Simulation summary

zincblende iron mononitride [F-43m] | r2SCAN (remark: without LO-TO splitting) | top zone-centre optical mode: 659 cm^-1
BiInTe3, 2D sheet | LDA | softest optical mode frequency at q = 0 (negative if unstable): 26.13 cm^-1
Pb2AsTaO6 [Amm2] | PBEsol | computed smallest direct gap: 1.393 eV
AlB5P6 [P-62m] | PBE+D3(BJ) | volumetric mass density: 2.256 g/cm³ | ⟨dNN⟩: 1.893 Å | unit-cell parameter a: 5.759 Å | c: 6.839 Å | first-shell ⟨d⟩ at the P site: 1.875 Å
GaAlNSb [R3m], at 8 GPa | PBEsol (remark: doubtful: the k-mesh, or the interpolation on it, may be too coarse) | DOS within ~0.2 eV of EF: 0.253 states/eV per atom | average vF: 8.607 10⁵ m/s
Al4PAs2Sb [P3m1] | PBEsol | hole effective mass (harmonic mean over directions): 0.261 m_0
Na2Ni3NbO8 [R-3m] | PBE+U | unit-cell parameter a: 6.220 Å | c: 15.06 Å
Al5Co2MnPtNi [Pm], on the lattice of Fe5Co2MnPtNi | PBE | DOS within ~0.2 eV of EF: 0.370 states/eV per atom | DOS spin polarization near EF: -9.48 % | highest spin magnetic moment among all atomic sites: 1.340 μ_B
CdSnO3 [Pnma] | PBE | computed band gap: 0.66 eV [observed: optical gap = 3.0 eV (at an unstated temperature)]
ordered Mg0.2Cd0.8O [Cm], [010] axis strained uniaxially by +1% | PET-OMAD-S+D3(BJ) (machine-learned potential) | total energy per atom referenced to zero strain: 0.245 meV atom⁻¹ | uniaxial stress (+ tensile, − compressive): 0.505 GPa
wüstite (ferrous oxide), initial structure: rock salt | PBEsol | DOS within ~0.2 eV of EF: 0.654 states/eV per atom | average vF: 3.127 10⁵ m/s | DOS spin polarization near EF: -93.16 % | highest spin magnetic moment among all atomic sites: 3.604 μ_B [observed: ordered moment = 4.03 μB (for Fe, for the composition Fe₀.₉₉O, at 8 K, by neutron diffraction, on a powder)]
LiAg7O4 [R-3m] | MACE-MPA-0 (machine-learned potential) (remark: without LO-TO splitting) | top zone-centre optical mode: 682 cm^-1